Computed values

Crystal, Space group, Theory, Result, lab value
Heusler Mn2VGa, -, PBEsol, lattice parameter along the a axis 5.734 angstrom, "a = 5.895 Å (polycrystal, 295 K, neutron diffraction)"
alpha-KNO3, "Pnma, orthorhombic", PBE+D3, lattice parameter along the a axis 6.399 angstrom; unit-cell parameter b 5.448 angstrom; unit-cell edge length c 9.183 angstrom, "a = 5.41 Å (oP20, on the paper's own axes)"